Simulation summary

We ran SCAN+rVV10 on a (10-10)-oriented surface of KCoCl3 (P63/mmc, hexagonal) (11.8 Å thick film) and found that its VBM depth below vacuum is 5.84 eV.
We ran r²SCAN+SOC on a neutral Cu vacancy (4-fold site) in Ca2LaCu4Si4 (Immm) (33-atom cell) and found that its density of states within about 0.4 eV of the Fermi energy is 0.428 states/eV per atom.
When Ca substituting for Sb (site 2 of 2) in hexagonal GeSb4Te7 (P-3m1) (1 in 12) is calculated with r²SCAN+rVV10, the a is 4.274 Å, the lattice constant c is 24.06 Å, the mean dopant–neighbour distance over the 6 closest atoms is 3.152 Å and the lattice volume change on a per-atom basis is -0.128 %.
When a neutral tellurium vacancy defect (4-fold site) in ScAgTe2 (R3m, rhombohedral) (relative to the pure elements, supercell of 28 atoms) is calculated with vdW-DF3-opt2 (remark: doubtful: it includes the strain energy of another functional's geometry), the ΔEf is 2.21 eV.
When a (100)-oriented surface of TiTa2Ge2 (P4/mbm, tetragonal) (10.1 Å thick film) is calculated with r²SCAN+SOC, the density of states within about 0.2 eV of the Fermi energy is 0.708 states/eV per atom.
We ran r2SCAN on phosphorus incorporated on the selenium sublattice (site 1 of 4) in CdZn5S2Se4 (P3m1, trigonal) (sublattice concentration 1/12) and found that its a is 3.983 Å, its lattice constant c is 19.59 Å, its mean dopant–neighbour distance over the 4 closest atoms is 2.311 Å and its lattice volume change on a per-atom basis is -0.801 %.
When gold incorporated on the palladium sublattice in PdSiS3 (C2/m, monoclinic) (sublattice concentration 1/6) is calculated with TPSS (remark: doubtful: the moment doesn't fit the electron count, so bands are partly filled on this k-mesh), the calculated widest gap in the density of states around EF is 0.744 eV and the calculated gap between the highest occupied and lowest unoccupied levels is 0.000 eV.
We ran r²SCAN+rVV10 on a neutral indium-on-arsenic antisite (next to 4 In) in In4AlAs4Sb (I-4m2, tetragonal) (relative to the pure elements, supercell of 30 atoms) and found that its ΔEf is 2.39 eV.
We ran HSE06 on Y4InSeS2 (I-4m2, tetragonal) and found that its average volume per atom is 24.0 Å^3/atom.
We ran vdW-DF-cx on thallium incorporated on the indium sublattice in LaInAl (Pnma, orthorhombic) (12.5% Tl substitution) and found that its density of states within about 0.4 eV of the Fermi energy is 0.690 states/eV per atom.
When La2Sc (R32, rhombohedral) is calculated with r2SCAN, the a is 6.341 Å and the lattice constant c is 16.95 Å.
We ran HSE06 on CaZn4Al2 (I4/mmm) and found that its calculated bandgap energy is 0.00 eV.
We ran PBEsol on NaHgSe (C2/m) (remark: doubtful: it relaxed to a cell whose proportions differ from the given one's by over 8%) and found that its transverse acoustic velocity vT in polycrystalline form is 0.889 km s⁻¹ and its Debye temperature ΘD from the average sound velocity is 98.64 K.
We ran r2SCAN on a neutral palladium-on-platinum antisite in MgPtPdAu (Pmmm, orthorhombic) (32-atom host supercell) and found that its density of states within about 0.4 eV of the Fermi energy is 0.534 states/eV per atom.
When As substituting for Se (site 3 of 4) in Hf3TiSe8 (P2/m) (6.25% As) is calculated with HSE06+D3(BJ), the density of states within about 0.4 eV of the Fermi energy is 0.169 states/eV per atom.
When Cr4Ni (Fmmm, orthorhombic) is calculated with N12, the density of states within about 0.2 eV of the Fermi energy is 0.965 states/eV per atom.
When sodium incorporated on the strontium sublattice (site 2 of 2) in Sr4RuGaO8 (Cmmm, orthorhombic) (25% Na substitution) is calculated with PBEsol (remark: not the ground state), the total magnetization of the cell is 2 μB and the largest on-site spin moment is 1.059 μB.
When a (11-20)-oriented surface of SrCaNI (R-3m, rhombohedral) (9.6 Å thick film) is calculated with HSE06, the calculated bandgap energy is 1.78 eV.
We ran r2SCAN on PtAu (P4/nmm, tetragonal) and found that its density of states within about 0.4 eV of the Fermi energy is 0.805 states/eV per atom.
We ran HSE06 on I substituting for S in In5Te2Se2S (R3m) (1 in 4) and found that its substitution energy is 0.36 eV.
We ran r²SCAN+rVV10 on a sheet of NiNb2S6 (C2/m) (2 layers) and found that its energy of cleavage is 0.37 J m-2.
When undoped Tl2SnTe5 (phase not stated) is measured, the band gap is 0.25 eV (Seebeck curve shape). When a neutral Te-on-Tl antisite (next to 12 Te and 2 Tl) in Tl2SnTe5 (Fmmm) (32-atom cell) is calculated with SOGGA, the calculated widest gap in the density of states around EF is 0.208 eV and the calculated gap between the highest occupied and lowest unoccupied levels is 0.000 eV.
Experimentally, Sr2RuH6 (Fm-3m) has a volume of 12.19 Å³/atom (diffraction). We ran PBEsol on Sr2RuH6 (Fm-3m, cubic) and found that its average volume per atom is 11.8 Å^3/atom.
When the (110) surface of GdRhSi (Pnma) (7.3 Å film) is calculated with PBEsol, the γ_surf is 1.90 J m-2.
When Si substituting for P in CsTaP2O8 (C2/m) (1 in 6) is calculated with r²SCAN+rVV10, the total magnetization of the cell is 1 μB and the largest on-site spin moment is 0.707 μB.
When a (100)-oriented surface of SrNbO3 (Pnma, orthorhombic) (11.3 Å thick film) is calculated with PBEsol, the density of states within about 0.2 eV of the Fermi energy is 0.377 states/eV per atom.
We ran HSE03 on tantalum incorporated on the zirconium sublattice in HfZr2TiSi8 (Amm2, orthorhombic) (25% Ta substitution) and found that its density of states within about 0.4 eV of the Fermi energy is 0.281 states/eV per atom.
We ran SevenNet-l3i5 (machine-learned potential) on a neutral iridium vacancy defect in Ba2IrAgC (P4/mmm, tetragonal) (relative to the pure elements, supercell of 30 atoms) (remark: doubtful) and found that its ΔEf is 1.20 eV.
We ran HSE06 on a (010)-oriented surface of SrV2O6 (C2/m, monoclinic) (3.6 Å thick film) and found that its calculated lowest direct band-gap energy E_dir is 3.940 eV.
We ran SOGGA on a (010)-oriented surface of TaSiC2 (Cm, monoclinic) (8.1 Å thick film) and found that its density of states within about 0.2 eV of the Fermi energy is 0.405 states/eV per atom.
When the (100) surface of InGa2As2Sb (Imm2) (4.2 Å film) is calculated with HSE06, the VBM depth below vacuum is 5.43 eV.
We ran r2SCAN on a (110)-oriented surface of Sc3Ni2Ga (P4/mmm, tetragonal) (9.0 Å thick film) and found that its average distance from each atom to its closest neighbor is 2.611 Å, its film thickness measured between the outermost atomic centers is 6.921 Å and its minimum nearest-neighbour distance is 2.475 Å.